Simulation summary

Compound; Symmetry; Case; Functional; Atomic volume [A^3/atom]; lab value
BaNi2As2; C2/m; -; PET-OMat-S (machine-learned potential); 20; -
monoclinic MgLi4GeO4; C2/m, no. 12; under 7.5 GPa; PBEsol; 9; -
hexagonal BN; P-6m2, no. 187; under 8 GPa; LDA; 8; BN (F-43m) at ambient pressure: volume = 5.91 Å³/atom (diffraction)
tetragonal SnZrPb2O6; P4/mmm, no. 123; -; PBE; 14; -